DFT results

When Sn$_{\mathrm{Sb}}$ in a sheet of BiSbSeTe$_{2}$ (sublattice concentration 1/4) is calculated with LAK, the calculated largest gap near E$_{F}$ is 0.460 eV and the calculated HOMO-LUMO energy gap ΔE$_{HL}$ is 0.066 eV. When Se$_{\mathrm{Cl}}$ (site 1 of 2) in alpha-Cl$_{3}$Mo (C2/m, #12) (sublattice concentration 1/24) is calculated with rVV10, the calculated largest gap near E$_{F}$ is 0.451 eV and the calculated HOMO-LUMO energy gap ΔE$_{HL}$ is 0.451 eV. When Te substituting for As in zinc-blende AlAs (F-43m) (1 in 16) is calculated with mBJ, the calculated largest gap near E$_{F}$ is 1.868 eV and the calculated HOMO-LUMO energy gap ΔE$_{HL}$ is 0.000 eV. When undoped AlAs (F-43m) is measured, the band gap is 2.16 eV (298 K). We ran SCAN on Ca$_{\mathrm{Ba}}$ in barium strontium titanium oxide BaSrTi$_{2}$O$_{6}$ (Cm, #8) (sublattice concentration 1/4) (remark: doubtful: the cells may differ in a second way, such as a distortion that only some of them made, so their differences needn't come from the stated change) and found that its calculated largest gap near E$_{F}$ is 2.303 eV and its calculated HOMO-LUMO energy gap ΔE$_{HL}$ is 2.303 eV. Experiment gives BaSrTi2O6 (alloy, Pm-3m) a band gap of 3.46 eV (film, optical absorption edge).